Calculated properties

SevenNet-l3i5 (machine-learned potential) gives CaClBr (P21/m) a volume of 29.4 Å³/atom.

HSE06 hybrid DFT gives Mn3Ge (P63/mmc) (remark: doubtful) a volume of 16.5 Å³/atom.

GFN1-xTB (tight binding) gives B₃N₂P (I4̄m2) (under 5 GPa pressure) a volume of 7.7 Å³/atom.

TM gives 4H-Au (P6₃/mmc) a volume of 17.1 Å³/atom. In experiments on Au (Fm-3m), the volume is 16.96 Å³/atom (diffraction).

r²SCAN+rVV10 gives AsNS₂F₆ (C2/m) a volume of 15.1 Å³/atom.

DFT (PBEsol) gives KGeP (R3m) a volume of 24.7 Å³/atom.

MACE-MPA-0 (machine-learned potential) predicts that Sn₂CuIn (P4/mmm) has a volume of 23.5 Å³/atom.

DFT (PBEsol) gives AgMgBi (C2/m) a volume of 23.8 Å³/atom.

DFT (PBEsol) predicts that CdO (Fm-3m) (-0.8% uniaxial strain along [001]) has a volume of 12.9 Å³/atom. In experiments on unstrained CdO (Fm-3m), the volume is 12.94 Å³/atom (diffraction).

PBEsol+D3(BJ) predicts that GaAlAsSb (Pmc2₁) has a volume of 25.0 Å³/atom.

r2SCAN meta-GGA gives Ba₃SnO₄ (I4/mmm) a volume of 19.8 Å³/atom.

MS-PBEl gives SrRuIrSi2 (I-4m2) a volume of 18.0 Å³/atom.

HSE06 hybrid DFT predicts that YAu₅ (F4̄3m) has a volume of 19.5 Å³/atom.

HSE06 hybrid DFT predicts that Mo₃WO₁₂ (P1) (+3% biaxial strain parallel to (001)) has a volume of 13.6 Å³/atom.

PET-MAD-S 1.6 (machine-learned potential) gives Ba3Sc4O9 (R-3) (+1.5% biaxial strain in the (11-20) plane) a volume of 14.7 Å³/atom.

DFT-LDA predicts that Cs₂InGaSe₄ (C2) has a volume of 33.0 Å³/atom.

MS0 predicts that monoclinic ScOF (P21/c) has a volume of 11.7 Å³/atom. In experiments on it, the volume is 11.46 Å³/atom (diffraction).

DFT (PBEsol) predicts that TlScCl₂F₄ (C2/m) has a volume of 18.3 Å³/atom.

PET-MAD-S 1.6 (machine-learned potential) predicts that Be₃Zn₃S₅Se (P3m1) has a volume of 17.5 Å³/atom.

MACE-MPA-0 (machine-learned potential) predicts that RbVCl₆ (F4̄3m) has a volume of 32.2 Å³/atom.

LDA+U gives ScHBr₂ (P6₃/mmc) a volume of 18.1 Å³/atom.

r2SCAN meta-GGA gives ZrVSb (I4/mmm) a volume of 19.5 Å³/atom.

HSE06 hybrid DFT predicts that VGe₃S₈ (Immm) (remark: not the ground state; doubtful) has a volume of 19.2 Å³/atom.

r²SCAN+D3(BJ) gives PtSn₂Se₆ (R3̄) a volume of 24.8 Å³/atom.

DFT (PBEsol) gives BaCu (R3̄m) a volume of 33.5 Å³/atom.

DFT (PBEsol) predicts that Au₃Hg₂ (I4/mmm) has a volume of 18.4 Å³/atom.

DFT (PBEsol) predicts that VMo₃ (Fm3̄m) has a volume of 14.7 Å³/atom.

vdW-DF2 gives alpha-quartz SiO₂ (P3₂21) (under 4.5 GPa pressure) a volume of 12.0 Å³/atom. When SiO2 (P3221) at ambient pressure is measured, the volume is 12.57 Å³/atom (diffraction).

LDA+SOC predicts that Pb₅SSe₂Te₂ (I4mm) has a volume of 29.0 Å³/atom.

MACE-MPA-0 (machine-learned potential) predicts that HgBe₃STe₃ (Amm2) has a volume of 23.7 Å³/atom.

optB88-vdW predicts that ZrVRu2 (P4/mmm) has a volume of 15.5 Å³/atom.

PET-OMat-S (machine-learned potential) predicts that Ni2GaSi (P4/mmm) has a volume of 11.8 Å³/atom.